1. CdZnGe2As4 (space group I-4): HSE theoretical band gap 0.71 eV
2. GaCr(BO₃)₂ (space group R-3, rhombohedral): HSE theoretical band gap 5.11 eV
3. BaPbAl₄B₄O₁₄ (space group Amm2, orthorhombic): r²SCAN theoretical band gap 5.13 eV
4. YSb₃Se₆ (space group P2₁/m, monoclinic): HSE theoretical band gap 1.01 eV
5. bismuth oxide (Bi₂O₃) (space group C2, monoclinic): HSE theoretical band gap 3.19 eV; vs experiment: Bi2O3 (phase not stated): band gap 2.8 eV (300 K, direct)
6. mercury telluride (HgTe) (space group Pa-3, cubic): HSE theoretical band gap 0.00 eV; vs experiment: HgTe (zincblende, F-43m): band gap 0.0 eV (298 K, zero-gap, direct)
7. Li3YPt2In2 (space group R3m): HSE theoretical band gap 0.00 eV
8. Ba₃Sn₂Te₆ (space group R-3c, rhombohedral): HSE theoretical band gap 1.43 eV
9. Ba₂PtSe (space group R-3m, rhombohedral): HSE theoretical band gap 2.07 eV
10. Th₁₆Au₁₇In₁₅ (space group I-43m, cubic): r²SCAN theoretical band gap 0.00 eV
11. Ac₄TeSeS₄ (space group P2₁/m, monoclinic): HSE theoretical band gap 1.35 eV
12. Ag2InAlTe4 (space group I-4): r2SCAN+rVV10 theoretical band gap 1.09 eV
13. LaFeGe2O7 (space group C2): r²SCAN theoretical band gap 1.56 eV
14. Al₅C₃N (space group P6₃/mmc, hexagonal): evGW0 theoretical band gap 2.76 eV; vs experiment: Al5C3N (alloy, P63/mmc): band gap 2.2 eV
15. Sc₂₃CmTe₁₂S₂₄ (space group Pmm2, orthorhombic): r2SCAN+rVV10 theoretical band gap 1.02 eV
16. Zn2SnSiN4 (space group Pna21): HSE theoretical band gap 2.85 eV